{"formula": "NbCrN", "sg": "P4/nmm", "case": "+1% uniaxial strain along [001]", "xc": "MACE-MPA-0 (machine-learned potential)", "V/N [Å3/atom]": 11.4, "lab value": "unstrained NbCrN (P4/nmm): volume = 11.36 Å³/atom (diffraction)"}
{"formula": "rhombohedral LiAuH2", "sg": "R-3m", "case": "ε_[11-20] = -1%, uniaxial", "xc": "vdW-DF2", "V/N [Å3/atom]": 12.1}
{"formula": "rhombohedral MgZn4S3Se2", "sg": "R3m", "xc": "HSE", "V/N [Å3/atom]": 21.8}
{"formula": "trigonal AlB2As3", "sg": "P3m1", "xc": "LDA", "V/N [Å3/atom]": 16.1}
{"formula": "hexagonal zinc diphosphide", "sg": "P6_3/mmc", "xc": "HISS+SOC", "V/N [Å3/atom]": 15.6, "lab value": "ZnP2 (P43212): volume = 19.82 Å³/atom (diffraction)"}
{"formula": "trigonal ZrPtSSe3", "sg": "P3m1", "xc": "r²SCAN+D3(BJ)", "V/N [Å3/atom]": 22.9}
{"formula": "tetragonal NbVCl6", "sg": "I4/mmm", "xc": "HSE", "remark": "not the ground state", "V/N [Å3/atom]": 29.3}
{"formula": "AuInSn", "sg": "Ima2", "xc": "vdW-DF-C09", "V/N [Å3/atom]": 22.9}